Computed values

Compound  Space group  Case  experiment  Method  Remark  Result
arsenopyrite-type FeAsSe  -  (1 0 0) slab, 10.7 Å thin film  -  r²SCAN  -  E_surf 1.05 J m-2
tetragonal Sr3SiO5  P4/ncc, no. 130  H replacing O (H_O) (5-fold site), site fraction 1/20  -  SCAN+rVV10  -  computed maximum gap around the Fermi energy 3.758 eV; computed electronic gap between occupied and empty levels 0.257 eV
WIr2Rh  Amm2  neutral Rh-on-W antisite (site 2 of 2), 32-atom cell  -  r²SCAN  -  average outward breathing displacement of the defect's nearest neighbours 0.014 Å; maximum host-atom displacement 0.030 Å
orthorhombic Ba2In2O5  Pmm2, no. 25  Cd replacing In (Cd_In) (6-fold site), dopant: Cd, 12.5%  Ba2In2O5 (Ima2): optical gap = 2.94 eV (at an unstated temperature, by diffuse reflectance spectroscopy, on a polycrystal)  PBEsol  -  computed maximum gap around the Fermi energy 0.377 eV; computed electronic gap between occupied and empty levels 0.000 eV
monoclinic Pd8AgGa2  C2/m, no. 12  (1 1 0) slab, 11.4 Å thin film  -  r²SCAN  -  work function Φ 4.57 eV
orthorhombic Rb2RhCo2S4  Fmmm, no. 69  (1 1 0) slab, 9.8 Å thin film  -  PBEsol  -  net spin moment 0.44 Bohr magnetons per atom
monoclinic Ga3Al2N2As3  Cm, no. 8  neutral As self-interstitial (As_i), 40-atom cell, chemical potentials of the pure elements  -  LDA  doubtful: it includes the strain energy of another functional's geometry  ΔEf 1.88 eV
trigonal Y3C2  P-3m1, no. 164  (11-20) slab, 5.4 Å thin film  -  HSE06  -  computed bandgap energy 0.00 eV